ScGe2GaSe5 (space group P3m1, trigonal) by TASK -> theoretical electronic band gap 0.00 eV
InGaBP3 (space group P6_3mc, hexagonal) by r²SCAN (remark: without LO-TO splitting) -> highest phonon wavenumber at q = 0 (without LO–TO splitting) 701 1/cm
WC-type HfS (space group P-6m2, hexagonal) by r²SCAN -> electronic DOS in a window of about ±0.2 eV centered on the Fermi energy 0.065 states/eV per atom
ThOHCl (space group R-3m, rhombohedral) by SevenNet-0+D3(BJ) (machine-learned potential) -> incompressibility 46 GPa
Al6P5As (space group C222, orthorhombic) by GGA-PBEsol -> incompressibility 84 GPa
Ge3Si11 (space group R3m, rhombohedral), +2.4% [1-100] uniaxial strain by PET-OMat-S (machine-learned potential) (remark: without LO-TO splitting) -> highest phonon wavenumber at q = 0 (without LO–TO splitting) 487 1/cm
CrB-type NiB, -3% [010] uniaxial strain by AM05 -> volume 7.7 Å³ per atom [experimental value: unstrained NiB (Cmcm): volume = 8.02 Å³/atom (diffraction)]
MoNi4 (space group R-3m, rhombohedral) by MACE-MPA-0 (machine-learned potential) -> G_Hill 76.29 GPa, Young's modulus E in the Hill approximation 204.7 GPa, elastic stiffness c11 330.0 GPa, elastic stiffness c12 181.5 GPa, elastic stiffness c13 134.6 GPa, elastic stiffness c33 378.2 GPa [experimental value: Ni0.8Mo0.2 (alloy, Fm-3m): Young's modulus = 189 GPa (film, electrodeposited, 29 wt% Mo, about 6 nm grains, nanoindentation)]
InAl2N3 (space group I-4m2) by GGA-PBEsol (remark: without LO-TO splitting) -> highest phonon wavenumber at q = 0 (without LO–TO splitting) 716 1/cm
La2S3 (space group C2/c, monoclinic) by PET-OMat-S+D3(BJ) (machine-learned potential) -> Tr(κ_L)/3 at room temperature 2.485 W/(m·K), κ_l,avg (300 K, no isotope scattering) 2.490 W/(m·K) [experimental value: La2S3 (phase not stated): thermal conductivity = 2.3 W/(m K) (293 K)]
La2Ag2O5 (space group C2/m, monoclinic), ε_biax = -4.5% in the (100) plane by GGA-PBEsol -> electronic DOS in a window of about ±0.2 eV centered on the Fermi energy 0.304 states/eV per atom, E_strain 43.33 meV per atom, mean biaxial stress (tension positive) -10.77 GPa
Sc2Ru3Ir (space group R-3m, rhombohedral), keeping the Sc2Fe3Ir lattice by HSE (remark: without LO-TO splitting) -> highest phonon wavenumber at q = 0 (without LO–TO splitting) 298 1/cm
NbAg2Au2 (space group Cm, monoclinic) by PET-OMat-S (machine-learned potential) -> incompressibility 129 GPa
WPd3 (space group I4/mmm), at 5 GPa by r²SCAN (remark: without LO-TO splitting) -> highest phonon wavenumber at q = 0 (without LO–TO splitting) 236 1/cm
GaAlAs2 (space group Cm) by r²SCAN (remark: without LO-TO splitting) -> highest phonon wavenumber at q = 0 (without LO–TO splitting) 372 1/cm
MgAl2O4 spinel (space group Fd-3m, cubic), -1% [110] uniaxial strain by GGA-PBEsol -> lowest zone-center optical phonon frequency (negative if imaginary) 250.6 1/cm, orientationally averaged electronic relative permittivity ε_r,∞ 3.112, long-wavelength refractive index n_∞ averaged over polarisation directions 1.764 [experimental value: unstrained MgAl2O4 (Fd-3m): electronic permittivity = 2.96 (square of refractive index); unstrained MgAl2O4 (spinel, Fd-3m): refractive index = 1.718 (at 589 nm)]
Sb2Se2Te (space group R-3m, rhombohedral), -2% [11-20] uniaxial strain by rVV10 -> E_strain 2.107 meV per atom, uniaxial tensile stress (negative in compression) -1.140 GPa
Nb2V3Al (space group R-3m, rhombohedral), ε_biax = -1.2% in the (11-20) plane by HSE -> theoretical electronic band gap 0.00 eV
Ba4H4At3I (space group I4mm, tetragonal) by optB88-vdW -> incompressibility 26 GPa
TiCu3 (space group Fm-3m, cubic), keeping the VCu3 lattice by r²SCAN -> lowest zone-center optical phonon frequency (negative if imaginary) 178.6 1/cm
K3Br2Cl (space group Cmcm, orthorhombic) by r²SCAN -> volume 34.5 Å³ per atom
CaPdSiN (space group P4/nmm, tetragonal) by HISS+SOC -> theoretical electronic band gap 0.00 eV
MgCd4SSe4 (space group Imm2, orthorhombic) by HSE -> theoretical electronic band gap 1.86 eV
Hg5Se3Te2 (space group C2/m, monoclinic) by r²SCAN -> formation energy per atom -0.10 eV atom⁻¹
PtAlSi (space group F-43m, cubic) by DFT-LDA -> electronic DOS in a window of about ±0.2 eV centered on the Fermi energy 0.323 states/eV per atom, mean carrier speed at the Fermi energy 9.351 10⁵ m/s
B3P2Sb (space group P3m1), -1.5% biaxial strain in the (0001) plane by sX-LDA -> theoretical electronic band gap 0.30 eV
B5P2As2Sb (space group R3m) by r²SCAN -> theoretical minimum direct energy gap 1.849 eV
Na2ThBr3Cl3 (space group P31m) by DFT-LDA -> maximum phonon frequency at Γ (simulation cell) 271.2 1/cm
CsCuS (space group Cmcm, orthorhombic) by GGA-PBEsol -> formation energy per atom -0.74 eV atom⁻¹
Zn5CdS2Se4 (space group P1, triclinic) by optB88-vdW -> directional harmonic mean hole mass ⟨1/m_h*⟩⁻¹ 0.252 m_0
Ga5N4Sb (space group Imm2, orthorhombic), keeping the Ga5N4As lattice by DFT-LDA -> electronic DOS in a window of about ±0.2 eV centered on the Fermi energy 0.130 states/eV per atom
In3GaS2Se4 (space group Cm) by r²SCAN -> electron band mass 0.25 m_0